MnFeNi (space group P3m1) by DFT (LDA) -> DOS within ~0.2 eV of EF 1.246 states/eV per atom, Fermi-surface average of vF 2.874 10⁵ m/s
CoMoRuAu (space group F4̄3m, No. 216), pressurized to 2 GPa by DFT-PBE -> cell length a 6.178 Å, density 12.76 g/cc, average nearest-neighbour interatomic distance 2.675 Å, avg. NN distance at the Co site (8 neighbors) 2.675 Å
Ge₂HfTiO₆ (space group I4mm, No. 107) by DFT-PBEsol (remark: doubtful) -> c 8.662 Å
Cd₂Hg₂STe₃ (space group Pm, No. 6), (100)-plane biaxial strain: +1.2% by Stillinger-Weber (force field) -> V/N 32 Å³/atom
CoAgAl₂ (space group P4/mmm, No. 123), +2% strain along [001], no Poisson relaxation by DFT-PBEsol (remark: without LO-TO splitting) -> maximum zone-center phonon frequency (no LO-TO splitting) 342 cm-1
zincblende mercury selenide, (001)-plane biaxial strain: -0.75% by DFT-PBEsol (remark: without LO-TO splitting) -> maximum zone-center phonon frequency (no LO-TO splitting) 129 cm-1; vs experimental value: unstrained HgSe (F-43m): highest zone-centre phonon = 133 cm⁻¹ (90 K, Raman scattering)
TaNiSi (space group F-43m) by LAK -> DOS within ~0.2 eV of EF 0.647 states/eV per atom, Fermi-surface average of vF 4.083 10⁵ m/s
MgBi₂TiO₆ (space group R3̄, No. 148), (0001)-plane biaxial strain: +1.5% by DFT (r2SCAN) -> calculated electronic band gap 3.0 eV